## ordered InP0.75As0.25 (space group P-4m2, #115)
PET-OMAD-S (machine-learned potential) results
remark: without LO-TO splitting
highest optical phonon frequency at Γ: 319 1/cm

## rock salt BaO (space group Fm-3m, #225)
PBE results
remark: without LO-TO splitting
highest optical phonon frequency at Γ: 87 1/cm
experiment: highest zone-centre phonon = 146 cm⁻¹ (infrared TO mode)